Calculated properties

ordered AlP0.5As0.5 [R3m, no. 160], +0.5% biaxial strain parallel to (0001) | PBEsol | a-axis lattice constant: 3.961 Å | c-axis lattice parameter: 19.26 Å | calculated density: 3.042 g/cc | average distance from each atom to its closest neighbor: 2.397 Å | shortest center-to-vertex distance in the As coordination polyhedron: 2.440 Å | longest As bond length in the first coordination shell: 2.457 Å
AlCo3 [P-6m2, no. 187] | PBEsol | DOS near E_F (about ±0.2 eV): 0.760 states/eV per atom | ⟨v_F⟩: 3.087 10⁵ m/s | electron spin polarization in an energy window around E_F: -29.63 % | maximum local spin moment: 1.606 μB | ħω_p (directional average): 4.989 eV | basal-plane Drude plasma energy ħω_p: 5.249 eV
NiTiSi2 [P4/mmm, no. 123], [001] axis strained uniaxially by +1.6% | PBEsol | a-axis lattice constant: 3.759 Å | c-axis lattice parameter: 3.557 Å | calculated density: 5.378 g/cc | average distance from each atom to its closest neighbor: 2.587 Å | shortest center-to-vertex distance in the Ni coordination polyhedron: 2.587 Å | longest Ni bond length in the first coordination shell: 2.658 Å
TaVC2 [I41/amd, no. 141] | PET-OMat-S (machine-learned potential) | atomic volume: 10.3 Å^3/atom
layered MnLi2O3 [C2/m, no. 12], [010] axis strained uniaxially by -1.6% | PBE+U (remark: doubtful) | average electron effective mass: 2.01 m₀
indium monoselenide (InSe), two-dimensional structure | PBEsol | E_vac − E_CBM: 3.72 eV
SnPb2CGe2 [P3m1] | PBE | DOS near E_F (about ±0.2 eV): 0.403 states/eV per atom
TaAl12 [Im-3] | PBE | DOS near E_F (about ±0.4 eV): 0.460 states/eV per atom
Ni10ZrBa [P6/mmm, no. 191], +2% biaxial strain parallel to (0001), zero out-of-plane strain | PBE | average distance from each atom to its closest neighbor: 2.513 Å | shortest center-to-vertex distance in the Ni coordination polyhedron: 2.415 Å | longest Ni bond length in the first coordination shell: 2.888 Å
ZnMnSe2 [P-6m2, no. 187] | MACE-MPA-0 (machine-learned potential) | minimum optical phonon frequency ω_min at the Γ point (imaginary modes negative): -101.3 cm^-1
ordered ZnS0.5Se0.5 [P-4m2, no. 115] | LDA | atomic volume: 20.2 Å^3/atom
ordered Ga0.5In0.25Al0.25P [P3m1, no. 156], ordered, space group P3m1, 10% unlike pairs | PET-OMat-S (machine-learned potential) | atomic volume: 22.2 Å^3/atom
SnZrBa2O6 [P4/mmm, no. 123] | PBE | calculated density: 6.480 g/cc | average distance from each atom to its closest neighbor: 2.268 Å | a-axis lattice constant: 4.217 Å | c-axis lattice parameter: 8.366 Å | mean distance d_avg of the 6 nearest atoms from the Sn site: 2.098 Å
MnCrS2 [P4/mmm, no. 123] | SevenNet-l3i5 (machine-learned potential) | enthalpy of formation: -0.48 eV atom⁻¹
AlAuN2 [R3m, no. 160] | rev-vdW-DF2 | atomic volume: 12.5 Å^3/atom
ordered WS0.25Se1.75 [P3m1, no. 156], +2% biaxial strain parallel to (0001) | GFN1-xTB (tight binding) | atomic volume: 19.2 Å^3/atom
ordered Ga1.5Al0.5O3 [Cm, no. 8], +2% uniaxial deformation along [010], cell otherwise fixed | PBEsol | average electron effective mass: 0.26 m₀
Ni2Pd3CoFe2 [Amm2, no. 38] | PET-OMat-S (machine-learned potential) | atomic volume: 12.9 Å^3/atom
ordered Cd0.5Zn0.5S [P-4m2, no. 115] | TPSS (remark: doubtful: it includes the strain energy of another functional's geometry) | total energy with respect to the R3m structure: -14.35 meV per atom
rock-salt ZrN [Fm-3m] | PET-OMAD-S (machine-learned potential) | atomic volume: 11.8 Å^3/atom; vs lab value: volume = 11.99 Å³/atom (diffraction)
ordered Si0.5Sn0.5 [Cm, no. 8], -1% biaxial strain parallel to (001) | PBEsol | a-axis lattice constant: 13.86 Å | length of lattice vector b: 4.173 Å | c-axis lattice parameter: 7.411 Å | calculated density: 4.618 g/cc | average distance from each atom to its closest neighbor: 2.498 Å | shortest center-to-vertex distance in the Sn coordination polyhedron: 2.563 Å
Ti2AlN [P63/mmc], -3% biaxial strain in the (0001) plane, other dimensions held | PBEsol | average distance from each atom to its closest neighbor: 2.214 Å | shortest center-to-vertex distance in the N coordination polyhedron: 2.031 Å | longest N bond length in the first coordination shell: 2.031 Å
MoNbN2 [P-6m2, no. 187], at 20 gigapascals | PBE | DOS near E_F (about ±0.2 eV): 0.349 states/eV per atom
Si3Ge2Sn [P3m1, no. 156], -0.5% biaxial strain parallel to (0001) | GFN1-xTB (tight binding) | minimum optical phonon frequency ω_min at the Γ point (imaginary modes negative): 37.22 cm^-1
Hf2TiO6 [P-3m1] | SevenNet-0+D3(BJ) (machine-learned potential) | atomic volume: 10.2 Å^3/atom
WTaS2Se2 [P3m1, no. 156], -2.4% biaxial strain parallel to (0001), zero out-of-plane strain | PBE+D3(BJ) | average distance from each atom to its closest neighbor: 2.464 Å | shortest center-to-vertex distance in the S coordination polyhedron: 2.408 Å | longest S bond length in the first coordination shell: 2.435 Å
ordered SrHf0.5Ti0.5O3 [I4/m, no. 87] | r2SCAN (remark: doubtful) | directionally averaged hole effective mass (harmonic mean): 2.027 m₀
In2SbBi [P-4m2] | SevenNet-l3i5 (machine-learned potential) | enthalpy of formation: -0.04 eV atom⁻¹
HfZrBi2Br2, sheet, +1.5% biaxial strain in its plane | PBE | DOS near E_F (about ±0.2 eV): 0.514 states/eV per atom | energy difference ΔE with respect to the unstrained lattice: 3.091 meV per atom | average in-plane stress (tensile positive): 0.906 N/m
ordered HgSe0.5S0.5 [P-4m2, no. 115] | SevenNet-l3i5 (machine-learned potential) (remark: without LO-TO splitting) | highest phonon wavenumber at q = 0 (without LO–TO splitting): 211 cm^-1
zirconium tetrabromide (ZrBr4) [P2/c, no. 13], -1.5% biaxial strain parallel to (001) | PET-OMat-S+D3(BJ) (machine-learned potential) | atomic volume: 31.8 Å^3/atom
ordered Na0.5Li0.5Ta0.5Nb0.5O3 [R3, no. 146] | MACE-MPA-0 (machine-learned potential) | C44: 47.74 GPa | polycrystalline Poisson's ratio ν (Hill average): 0.244 | polycrystalline longitudinal sound velocity: 5.438 km s⁻¹ | transverse acoustic velocity v_T in polycrystalline form: 3.166 km s⁻¹ | Debye characteristic temperature from elastic data: 458.7 K